- Ru2As3P [Pm], Re substituting for Ru (next to 5 As and 1 P), 1 in 8: rVV10 total spin moment ms of the cell 0.901 Bohr magnetons, largest local spin magnetic moment μ_spin 0.487 Bohr magnetons
- IrRhZnGa(110) [F-43m], 8.5-Å-thick slab: SevenNet-l3i5 (machine-learned potential) surface energy 1.57 J/m^2
- TeSeO4 [Pmc21]: r2SCAN+D3(BJ) volume 14.5 Å3/atom [experiment: TeSeO4 (P1): volume = 15.14 Å³/atom (diffraction)]
- Mn7FeAl8 [Cmmm], middle one of the dopant pairs: HSE12s (remark: doubtful: it includes the strain energy of another functional's geometry) defect–defect interaction energy (negative if attractive) 0.147 eV
- Sc3InAl4N8 [Cm], Ge-for-Al substitution (site 4 of 4), 1-in-8 replacement: HSE06 theoretical maximum gap around the Fermi energy 2.220 eV, theoretical gap between the highest occupied and lowest unoccupied levels 0.000 eV
- Y6Ta12ON23 [Cm]: r²SCAN lattice parameter along the a axis 10.16 Å, unit-cell edge length b 9.367 Å, c-axis length 10.32 Å
- ordered CdSe0.25Te0.75 [Amm2]: PET-OMAD-S+D3(BJ) (machine-learned potential) volume 31.5 Å3/atom
- PbSnO3(11-20) [R-3c], 11.6-Å-thick slab: HSE06 theoretical band gap 2.49 eV [experiment: bulk PbSnO3 (Fd-3m): band gap = 2.8 eV (powder, UV-vis diffuse reflectance)]
- Ga4Te2SeS, neutral Ga vacancy (site 5 of 8) in a sheet, 32-atom cell: PBEsol total spin moment ms of the cell 1 Bohr magnetons, largest local spin magnetic moment μ_spin 0.203 Bohr magnetons
- Ga2TeSe [C2/m], sheet, 3 layers: MS0 valence band maximum below the vacuum level 5.18 eV
- Fe4Pt2Pd2Ni(100) [C2/m], 10.7-Å-thick slab: PBEsol WF 4.58 eV
- Sc4PtCu2Ga [R-3m]: vdW-DF3-opt2 average DOS within approximately ±0.2 eV of the Fermi level 0.756 states/eV per atom
- Hf2S [P63/mmc], F substituting for S, 1 in 8: optB88-vdW average DOS within approximately ±0.4 eV of the Fermi level 0.557 states/eV per atom
- Ti3NbGe5Si3 [P2], neutral vacancy on the Ti sublattice (next to 5 Ge, 2 Nb, 5 Si and 2 Ti), 36-site supercell, all Δμ = 0 relative to the elemental phases: MS-B86bl (remark: doubtful: it includes the strain energy of another functional's geometry) ΔEf 3.77 eV
- BaAu2AlSn [P4/nmm], neutral Sn-on-Au antisite (9-fold site), 30-atom cell, from the pure elements: SOGGA (remark: doubtful: it includes the strain energy of another functional's geometry) ΔEf 0.32 eV
- BaZrIr(100) [P4/nmm], 11.7-Å-thick slab: optB88-vdW (remark: doubtful: it includes the strain energy of another functional's geometry) surface energy 1.14 J/m^2
- AuAg4In [C2/m], (100) surface, 17.3 Å film: r2SCAN-L (remark: doubtful: it includes the strain energy of another functional's geometry) surface energy 0.84 J/m^2
- InHf2Zr3N4 [C2/m]: optB88-vdW average DOS within approximately ±0.4 eV of the Fermi level 0.512 states/eV per atom
- MnPt2Ni5 [Pmmm], neutral Ni vacancy (site 1 of 4), 32-atom cell: BEEF-vdW average DOS within approximately ±0.4 eV of the Fermi level 1.317 states/eV per atom, spin polarisation near the Fermi level -29.97 %, total spin moment ms of the cell 27.34 Bohr magnetons, largest local spin magnetic moment μ_spin 3.362 Bohr magnetons
- MgPd2Cu(110) [Fm-3m], 8.6-Å-thick slab: PBEsol surface energy 1.48 J/m^2
- Hf3TiS5Se3, neutral vacancy on the Se sublattice (site 3 of 3) in a sheet, 36-site supercell, all Δμ = 0 relative to the elemental phases: PBEsol ΔEf 2.58 eV
- HfZr2TiSe8 [P3m1], In-for-Zr substitution (site 1 of 2), 1-in-8 replacement: PET-OMAD-S+D3(BJ) (machine-learned potential) energy of substitution 3.68 eV
- scheelite-type CaMoO4 [I41/a], Lu-for-Mo substitution, 1-in-8 replacement: r²SCAN total spin moment ms of the cell 3 Bohr magnetons, largest local spin magnetic moment μ_spin 0.508 Bohr magnetons
- TaNbO5 [Cc]: HSE06 lattice parameter along the a axis 8.277 Å, unit-cell edge length b 6.431 Å, c-axis length 7.775 Å
- Sn2Si5C4Ge3 [P1], neutral vacancy on the C sublattice (site 4 of 4), 28-site supercell, all Δμ = 0 relative to the elemental phases: PET-OMat-S (machine-learned potential) ΔEf -0.58 eV
- CaScS2 [R-3m], neutral N interstitial, 28-atom cell: HISS average DOS within approximately ±0.4 eV of the Fermi level 0.268 states/eV per atom
- Sc5As4Se(110) [I4/m], 18.1-Å-thick slab: HSE06 average DOS within approximately ±0.2 eV of the Fermi level 0.199 states/eV per atom
- YSeF [P-6m2], As-for-Se substitution, doped with 25% arsenic: HSE06 theoretical maximum gap around the Fermi energy 1.390 eV, theoretical gap between the highest occupied and lowest unoccupied levels 0.000 eV
- LaY3Ni8 [Cm], neutral Ni vacancy (site 3 of 4), 36-atom cell: r²SCAN average DOS within approximately ±0.4 eV of the Fermi level 0.648 states/eV per atom
- CsBiO2 [C2/c], neutral Cu in an interstitial position, supercell of 32 atoms: HISS theoretical maximum gap around the Fermi energy 1.567 eV, theoretical gap between the highest occupied and lowest unoccupied levels 1.567 eV, total spin moment ms of the cell 1 Bohr magnetons, largest local spin magnetic moment μ_spin 0.197 Bohr magnetons
- Mg2CdHgSe4(010) [Cm], 10.7-Å-thick slab: HISS+SOC theoretical band gap 2.72 eV
- ordered GaP0.8As0.2 [I-4m2]: HSE06 volume 20.8 Å3/atom